Simulation summary

Within DFT-r2SCAN, Yb2AgAuSb2 (space group P3m1, No. 156) (non-spin-polarized) is found to have a shear modulus of 27 GPa and an E-modulus of 71 GPa.
Y2RuIrGa2 (space group Pmn21, No. 31) was studied in DFT-PBE, where its ρ equals 8.79 g/cc, its E_compound − E_competing phases equals 4 meV/atom, its cohesive energy Ec equals 5.31 eV atom⁻¹ and its D(EF) equals 0.75 per eV per atom.
YFe2Co3 (space group P6/mmm, No. 191) was studied in DFT-r2SCAN, where its largest local moment equals 2.82 Bohr magnetons, its saturation magnetisation μ_0M_s equals 1.32 T, its modulus of the electron spin polarization P(EF) equals 48 % and its lowest energy among non-FM spin configurations, referenced to FM equals 252 meV per magnetic atom.
Within DFT-PBE, DyPtAl (space group P-62m, No. 189) (remark: 4f moments left out) is found to have a magnetization M of 0.0 Bohr magnetons per atom.
Within DFT-r2SCAN, Na2LiHg (space group F-43m, No. 216) is found to have a ρ of 4.39 g/cc, an E_compound − E_competing phases of 53 meV/atom, a cohesive energy Ec of 1.19 eV atom⁻¹ and a D(EF) of 0.46 per eV per atom.
LaRhSn2 (space group Cmcm, No. 63) was studied in DFT-r2SCAN, where its formation energy equals -0.8 eV atom⁻¹.
RbSnP (space group P63mc, No. 186) was studied in HSEsol, where its magnetization M equals 0.0 Bohr magnetons per atom.
Within DFT-r2SCAN, Fe4RuRh3 (space group Cmmm, No. 65) is found to have a formation energy of -0.2 eV atom⁻¹.
Within DD-r2SCANH with spin-orbit coupling, LiSrScF6 (space group C2, No. 5) is found to have an offset of the lowest direct gap above the band gap computed with DD-r²SCANH of 0.00 eV.
Li5Mn3O8 (space group P1) was studied in DFT-r2SCAN, where its magnetization M equals 0.0 Bohr magnetons per atom.
Within r2SCAN+rVV10, CsEuI3 (space group Pnma, No. 62) is found to have an atomic volume of 47 A^3/atom.
cubic Hf3N4 was studied in r2SCAN+rVV10, where its formation energy equals -1.9 eV atom⁻¹.
Mo3Ru3H4 (space group P3m1, No. 156) was studied in DFT-r2SCAN, where its ρ equals 10.43 g/cc, its E_compound − E_competing phases equals -6 meV/atom, its cohesive energy Ec equals 4.54 eV atom⁻¹ and its D(EF) equals 0.42 per eV per atom.
Within DFT-r2SCAN, BaGe2 (space group P42/mmc, No. 131) is found to have an atomic volume of 28 A^3/atom. As measured, BaGe2 (I41/amd) has a volume of 27.93 Å³/atom (diffraction).
LiGe (space group I41/a) was studied in DFT-r2SCAN, where its atomic volume equals 17 A^3/atom. When it is measured, the volume is 17.23 Å³/atom (293 K, diffraction).
K2Ag2F5 (space group Pmn21, No. 31) was studied in DFT-r2SCAN, where its atomic volume equals 18 A^3/atom.